SbO2 (Pnna): calculated and measured properties

Volume. Calculations give 13.01 Å³/atom with r2SCAN+rVV10 and 13.17 Å³/atom with r2SCAN. In the lab it is 12.77 Å³/atom (diffraction).